Computed values

[DFT-PBEsol] Hg2BeSeTe2 [P3m1]: average volume per atom = 28.7 Å3/atom
[DFT-PBEsol] TiCrAl6 [P4/mmm]: net magnetization = 0.17 Bohr magnetons per atom
[r²SCANh] PbGeO3 [#59]: theoretical electronic band gap = 3.64 eV [experiment: PbGeO3 (phase not stated): optical gap 3.94 eV (powder, nanostructure, flower-like microstructures of nanorods 100-300 nm wide, optical absorption edge)]
[SCAN+rVV10] SnAgBaNaS4 [#82]: ΔEf = -1.18 eV atom⁻¹
[rVV10] MnVLaP2 [#119] (remark: doubtful): net magnetization = 0.25 Bohr magnetons per atom
[rev-vdW-DF2] Mn2Cl2BrI [#8], all spins aligned parallel: net magnetization = 1.67 Bohr magnetons per atom
[revTPSS] Rb2Ag2HfO4 [C222]: electron effective mass m* = 0.43 m0
[DFT (LDA)] Ba4NiAgO8 [Cmmm]: N(E) within ~0.4 eV of EF = 0.841 states/eV per atom, near-EF spin polarization = -18.48 %, max. atomic spin moment ms = 0.329 Bohr magnetons
[DFT-PBEsol] CuNpPO [#129]: a = 3.711 Å, c lattice constant = 8.063 Å, crystal density = 10.40 g/cm3, ⟨dNN⟩ = 2.304 Å [experiment: a = 3.773 Å (single crystal, 100 K, single-crystal X-ray diffraction)]
[DFT-r2SCAN] NbCs2I6 [#225], +2.4% biaxial strain parallel to (110): energy difference ΔE with respect to the unstrained lattice = 3.080 meV per atom, mean biaxial stress (tension positive) = 0.455 GPa
[PET-OMAD-S (machine-learned potential)] MoLi2Se4 [#227]: lowest zone-centre optic mode frequency (negative when imaginary) = 35.47 1/cm
[TPSSh] CdAu2SiS3Te [#8]: theoretical electronic band gap = 0.92 eV